{"formula": "Ag2IrCl6", "sg": "R-3", "xc": "optB86b-vdW", "volume [Å³/atom]": 22.2}
{"formula": "Hg2Cd5Se7", "sg": "R3m, no. 160", "xc": "SevenNet-l3i5 (machine-learned potential)", "volume [Å³/atom]": 30.2}
{"formula": "BaAl2TiO6", "sg": "R3", "case": "R3 order with 33% unlike pairs", "xc": "rigid-ion Morse (force field)", "volume [Å³/atom]": 13.9}
{"formula": "alpha-strontium metasilicate", "case": "-1.2% axial strain in the [010] direction", "xc": "rigid-ion Morse (force field)", "volume [Å³/atom]": 15.3, "lab value": "unstrained SrSiO3 (C2/c): volume = 14.87 Å³/atom (293 K, diffraction)"}
{"formula": "Al3Ni2Ce", "sg": "P6/mmm, no. 191", "xc": "SevenNet-0 (machine-learned potential)", "volume [Å³/atom]": 16.2}
{"formula": "Al3Ga3In2As8", "sg": "P3m1, no. 156", "case": "P3m1 ordered phase, 40% dissimilar pairs", "xc": "GFN1-xTB (tight binding)", "volume [Å³/atom]": 23.5}
{"formula": "SnTiBa2S6", "sg": "P4mm, no. 99", "case": "-1.6% (001) biaxial strain", "xc": "DFT-r2SCAN", "volume [Å³/atom]": 25.8}
{"formula": "Ag4Tl4S6TeSe", "sg": "P1", "xc": "PET-MAD-S 1.6 (machine-learned potential)", "volume [Å³/atom]": 27.0}
{"formula": "Ni2RuTi2Si5", "sg": "P4/mmm, no. 123", "xc": "SevenNet-l3i5 (machine-learned potential)", "remark": "doubtful: it relaxed to a cell whose proportions differ from the given one's by over 8%", "volume [Å³/atom]": 13.0}
{"formula": "Mn3NbTi2", "sg": "P4/mmm, no. 123", "xc": "DFT-PBEsol", "volume [Å³/atom]": 13.1}
{"formula": "C10H8As3O6V", "sg": "C2, no. 5", "xc": "rVV10", "volume [Å³/atom]": 13.0}
{"formula": "Pb3P4", "sg": "P-43m, no. 215", "xc": "DFT-HSE06", "volume [Å³/atom]": 27.1}
{"formula": "carbon diselenide (CSe2)", "sg": "R-3c, no. 167", "case": "pressurized to 1 GPa", "xc": "PET-OMAD-S+D3(BJ) (machine-learned potential)", "volume [Å³/atom]": 23.0}
{"formula": "ordered GeSe0.25S0.75", "sg": "Cm, no. 8", "xc": "rev-vdW-DF2", "volume [Å³/atom]": 24.1}
{"formula": "Al3NiFe2", "sg": "P4/mmm, no. 123", "xc": "PET-OMat-S (machine-learned potential)", "volume [Å³/atom]": 11.9}
{"formula": "Pt6CrNb", "sg": "P4/mmm, no. 123", "xc": "DFT-PBEsol", "volume [Å³/atom]": 15.0}